## Mg5AsP7 (space group Cm)
DFT (PBEsol) results
volume per atom: 18 Å3/atom

## RhCo3Al4 (space group P4/mmm)
DFT-LDA results
volume per atom: 11 Å3/atom

## AgAl7 (space group C2/m)
EAM (force field) results
volume per atom: 17 Å3/atom

## CsCdBiCl6 (space group P312)
DFT (PBEsol) results
volume per atom: 35 Å3/atom

## Zn3In (space group I4/mmm)
HSEsol+SOC results
volume per atom: 17 Å3/atom

## SrMgZn2Ga2 (space group P-3m1)
HSE06 hybrid DFT results
volume per atom: 21 Å3/atom

## ReIr5 (space group Cmmm), biaxial ε∥ = -1.5%, (001) plane
r2SCAN+SOC results
volume per atom: 14 Å3/atom

## rock-salt zinc selenide
DFT (PBEsol) results
volume per atom: 18 Å3/atom
measured: ZnSe (F-43m): volume 22.55 Å³/atom (diffraction)

## Au4Li (space group I4/mmm)
r2SCAN+D4+SOC results
volume per atom: 16 Å3/atom

## NaTaOCl4 (space group C2), biaxial ε∥ = -2.4%, (100) plane
HSE06+D3(BJ) results
volume per atom: 21 Å3/atom

## Ti3B4 (space group Immm)
PET-OMAD-S (machine-learned potential) results
volume per atom: 10 Å3/atom

## K2Mg2Si2O7 (space group P-31m)
LAK results
volume per atom: 11 Å3/atom

## ZnPt2Si2 (space group C2/m)
HSE06 hybrid DFT results
volume per atom: 16 Å3/atom

## Be2CuInTe4 (space group I-42m)
DFT (PBEsol) results
volume per atom: 26 Å3/atom

## beryllium sulfide (BeS) (space group P42/mnm), biaxial ε∥ = +1.5%, (001) plane
DFT (PBEsol) results
volume per atom: 15 Å3/atom

## silver aluminum telluride (AgAlTe2) (space group Pmn21), biaxial ε∥ = +0.8%, (100) plane
SCAN+rVV10 results
volume per atom: 30 Å3/atom
measured: unstrained AgAlTe2 (I-42d): volume 29.31 Å³/atom (diffraction)

## Ti2VCN2 (space group Imm2)
HSE06 hybrid DFT results
volume per atom: 9 Å3/atom

## TiSi (space group Fm-3m)
MS-B86bl results
volume per atom: 17 Å3/atom

## CaInVF6 (space group P312), -1.5% uniaxial strain along [0001]
r2SCAN+rVV10 results
volume per atom: 17 Å3/atom

## Cd5ZnSe3STe2 (space group Cm)
HSE06 hybrid DFT results
volume per atom: 29 Å3/atom

## MoRhNi (space group P63/mmc)
HSE06 hybrid DFT results
remark: doubtful
volume per atom: 13 Å3/atom

## K3YLu2Te6 (space group C2/m)
DFT (PBEsol) results
volume per atom: 34 Å3/atom

## Ta5V (space group Cmmm), biaxial ε∥ = +1.5%, (010) plane
HISS results
volume per atom: 18 Å3/atom

## BeCdZn2S4 (space group R3m), biaxial ε∥ = +1.5%, (0001) plane
DFT (PBEsol) results
volume per atom: 20 Å3/atom